compound  space group  case  functional  remark  result  experiment
ScGaAl6N8  Pm  neutral Al vacancy (site 5 of 6), 32-atom cell  GGA-PBEsol  doubtful: the moment doesn't fit the electron count, so bands are partly filled on this k-mesh  net spin moment of the cell 2.75 μB; largest spin moment on one atom 0.537 μB  -
TiSnPt2Se8  Cm, No. 8  -  rVV10  -  volume 24.0 Å³ per atom  -
KLi7O4  P-43m, No. 215  -  PBEsol+D3(BJ)  doubtful: it includes the strain energy of another functional's geometry  formation energy -1.68 eV per atom  -
AlCl3  R-3, No. 148  neutral vacant Cl site (VCl), 32-atom cell  LDA  -  calculated widest gap near the Fermi level 2.927 eV; calculated gap between filled and empty levels 0.627 eV  -
TiNi2Al3  P4/mmm, No. 123  -  TASK  -  density of states within about 0.4 eV of the Fermi level 0.471 states/eV per atom  -
3R-AgAlO2  -  -  HSE  -  calculated widest gap near the Fermi level 2.832 eV; calculated gap between filled and empty levels 2.832 eV  optical gap 3.6 eV (powder, diffuse reflectance)
Zr2Co2Al  P4/mbm, No. 127  -  HSE  -  density of states within about 0.2 eV of the Fermi level 0.561 states/eV per atom  -
Sr2AuSb  P4/mmm  neutral Au-on-Sr antisite, 32-atom cell, from the pure elements  AM05  doubtful: it includes the strain energy of another functional's geometry  formation energy 2.81 eV  -